Computed values

[SevenNet-0 (machine-learned potential)] SnZrSrPbO6 (space group #216) (remark: without LO-TO splitting): highest phonon wavenumber at q = 0 (without LO–TO splitting) = 780 cm^-1
[PBE] BeSe (beryllium selenide) (space group #136) (remark: without LO-TO splitting): highest phonon wavenumber at q = 0 (without LO–TO splitting) = 555 cm^-1 [experiment: BeSe (F-43m): highest zone-centre phonon 501 cm⁻¹ (film, Raman scattering)]